Computed values

Ti₃HfCN₃ in P4/mmm, No. 123 was studied in GFN1-xTB (tight binding), where its average volume per atom equals 9.7 Å^3/atom.
Mg₅Sn₃Se₈ in R3̄m, No. 166 was studied in HSE06, where its calculated VBM–CBM gap equals 0.83 eV.
Within r2SCAN, Sn₃Pb₅O₁₂ in P1, No. 1 is found to have a longest O–neighbour distance in the first coordination sphere of 2.363 Å.
MgCN₂ in R3̄m, No. 166 (uniaxially strained by -3% along [112̄0], zero transverse strain) was studied in DD-r2SCANH, where its calculated VBM–CBM gap equals 6.26 eV.
Experimentally, unstrained CdS (hexagonal, P63mc) has an electronic permittivity of 5.3 (298 K). Experimentally, unstrained CdS (phase not stated) has a refractive index of 2.5 (average). CdS in P4₂/mnm, No. 136 (uniaxially strained by -3.6% along [110]) was studied in PBEsol (remark: doubtful), where its ⟨ε∞⟩ equals 5.984 and its long-wavelength refractive index n∞ averaged over polarisation directions equals 2.446.
Within PBEsol, Ga2Al2N3P in Cmm2 is found to have a calculated VBM–CBM gap of 0.18 eV.
MgAl₄ in I4/m, No. 87 was studied in LDA, where its average DOS within approximately ±0.2 eV of the Fermi level equals 0.426 states/eV per atom.
Sc2ZnIn in Fm-3m (on the lattice of Sc2ZnAl) was studied in r2SCAN, where its resistivity ρ at 300 K equals 24.9 μΩ·cm.
Li₂PbSSe₂ in Cmc2₁, No. 36 was studied in HLE16 (remark: doubtful), where its orientationally averaged effective hole mass (harmonic average) equals 1.493 m_e.
In the lab, CS2 (Cmce) at ambient pressure shows a highest zone-centre phonon of 1530 cm⁻¹ (ATR infrared). Within rVV10, CS₂ in Cmce, No. 64 (3 GPa) (remark: without LO-TO splitting) is found to have a highest-frequency Γ mode without LO–TO splitting of 1509 cm⁻¹.
In experiments on SrHfO3 (cubic perovskite, Pm-3m), the band gap is 6.1 eV. SrHfO3 in Imma was studied in GW (G0W0 from r2SCAN), where its calculated VBM–CBM gap equals 5.93 eV.
Mg2ZnO3 in Immm was studied in r2SCAN, where its calculated VBM–CBM gap equals 3.63 eV.